{"formula": "orthorhombic O2 Sr1", "sg": "Cmcm", "case": "uniaxial [001] strain of +0.75%", "xc": "DFT (r2SCAN)", "mean atomic volume [A^3/atom]": 17.4, "measured": "unstrained O2 Sr1 (I4/mmm): volume 13.76 Å³/atom (diffraction)"}
{"formula": "trigonal ordered Ga₀.₆₂₅Al₀.₃₇₅P₀.₆₂₅As₀.₃₇₅", "sg": "P3m1", "xc": "DFT (r2SCAN)", "mean atomic volume [A^3/atom]": 21.3}
{"formula": "RbHS", "sg": "P21/m", "xc": "DFT (r2SCAN)", "mean atomic volume [A^3/atom]": 26.6}
{"formula": "tetragonal Cl2 Mn1 O2 Sr2", "sg": "I4/mmm", "case": "uniaxial [001] strain of -1.6%", "xc": "PET-OMat-S (machine-learned potential)", "mean atomic volume [A^3/atom]": 19.1}
{"formula": "trigonal Se", "sg": "P3121", "case": "+1.5% uniaxial strain along [1-100]", "xc": "r2SCAN+D3(BJ)", "remark": "doubtful: it relaxed to a cell whose proportions differ from the given one's by over 8%", "mean atomic volume [A^3/atom]": 27.3, "measured": "unstrained Se (P3121): volume 26.10 Å³/atom (diffraction)"}
{"formula": "FrCsAgAlCl6", "sg": "F-43m", "xc": "DFT (r2SCAN)", "mean atomic volume [A^3/atom]": 27.1}
{"formula": "tetragonal Ag2 Co1 Cu1 N2 Sr4", "sg": "I4/mmm", "xc": "DFT (r2SCAN)", "mean atomic volume [A^3/atom]": 21.6}
{"formula": "cotunnite-type CaH2", "sg": "Pnma", "xc": "DFT-PBEsol", "mean atomic volume [A^3/atom]": 11.4, "measured": "volume 12.25 Å³/atom (150 K, diffraction)"}
{"formula": "monoclinic ordered ScTe₁.₇₅Se₀.₂₅", "sg": "Cm", "xc": "hybrid DFT (HSE06)", "mean atomic volume [A^3/atom]": 26.3}
{"formula": "tetragonal Al3 Co1 Ru2", "sg": "P4/mmm", "xc": "MS-PBEl", "mean atomic volume [A^3/atom]": 12.8}
{"formula": "tetragonal Al2 Cu1 Sc1", "sg": "P4/mmm", "xc": "revTPSS", "mean atomic volume [A^3/atom]": 15.9}
{"formula": "hexagonal Hf2 In1 N1", "sg": "P6₃/mmc", "case": "(112̄0)-plane biaxial strain: +3%", "xc": "DFT-PBEsol", "mean atomic volume [A^3/atom]": 17.1}
{"formula": "tetragonal Ag2 Cu1 Ta1 Te4", "sg": "P4̄2m", "xc": "vdW-DF2", "mean atomic volume [A^3/atom]": 34.8}
{"formula": "tetragonal Cd1 N2 Si1", "sg": "I4̄2d", "case": "under an applied pressure of 15 GPa", "xc": "DFT-PBEsol", "mean atomic volume [A^3/atom]": 11.0}
{"formula": "Sn2Pb2S3Se", "sg": "Pmmm", "xc": "r2SCAN+SOC", "mean atomic volume [A^3/atom]": 26.2}
{"formula": "tetragonal Na3 Se4 Ta1", "sg": "I4̄2m", "xc": "MACE-MPA-0 (machine-learned potential)", "mean atomic volume [A^3/atom]": 32.7}
{"formula": "BaHSCl", "sg": "P63mc", "xc": "r2SCAN+rVV10", "mean atomic volume [A^3/atom]": 24.7}
{"formula": "tetragonal Al1 Cu1 Mo1", "sg": "P4/nmm", "xc": "MACE-MPA-0 (machine-learned potential)", "mean atomic volume [A^3/atom]": 14.2}
{"formula": "triclinic ordered InBr₂.₅Cl₀.₅", "sg": "P1", "xc": "rVV10", "mean atomic volume [A^3/atom]": 30.9}
{"formula": "tetragonal ordered Cd₀.₈Zn₀.₂Se", "sg": "I4̄m2", "xc": "DFT (LDA)", "mean atomic volume [A^3/atom]": 26.1}
{"formula": "tetragonal Lu1 Mn3 Ti2", "sg": "P4/mmm", "xc": "MACE-MPA-0 (machine-learned potential)", "mean atomic volume [A^3/atom]": 15.4}
{"formula": "AlSnTe3", "sg": "P-31m", "case": "+1% biaxial strain in the (0001) plane", "xc": "r2SCAN+rVV10", "mean atomic volume [A^3/atom]": 32.7}
{"formula": "hexagonal Ni3 Sb1", "sg": "P6₃/mmc", "xc": "PET-OMat-S (machine-learned potential)", "mean atomic volume [A^3/atom]": 12.9, "measured": "Ni3 Sb1 (Pmmn): volume 13.02 Å³/atom (diffraction)"}
{"formula": "ZnPt5", "sg": "C2/m", "xc": "PET-MAD-S 1.6 (machine-learned potential)", "mean atomic volume [A^3/atom]": 15.1}